DFT results

| Formula | Symmetry | Case | Functional | Remark | Result | observed |
|---|---|---|---|---|---|---|
| Cu2In4SbPTe4 | C222 | - | rev-vdW-DF2 | - | calculated band gap 0.0 eV | - |
| GeSc2STe3 | R3m | (0001) in-plane biaxial strain of +0.5% | hybrid DFT (HSE06) | - | calculated band gap 0.0 eV | - |
| VAu | P4/nmm | - | MACE-MPA-0 (machine-learned potential) | - | elastic stiffness c44 73.07 GPa; Poisson's ratio (Hill) 0.368 | - |
| Pb3CdSe2Te2 | R3m | - | DFT (LDA) | - | hole effective mass m_h* harmonically averaged over directions 0.402 m0 | - |
| wurtzite ZnTe | P6_3mc | -1.5% [11-20] uniaxial strain | r2SCAN0 | - | calculated band gap 3.2 eV | ZnTe (P63mc): band gap = 2.3 eV (nanostructure, micro-photoluminescence of single nanowires at room temperature) |
| Tl2HgSiSe4 | I-42m | - | DFT (r2SCAN) | without LO-TO splitting | highest-frequency Γ mode without LO–TO splitting 395 cm-1 | - |
| MgSc2SiO6 | R3 | - | SevenNet-0 (machine-learned potential) | - | formation enthalpy -3.1 eV per atom | - |
| W2RhCu | I4/mmm | - | hybrid DFT (HSE06) | - | atomic volume 14 Å³ per atom | - |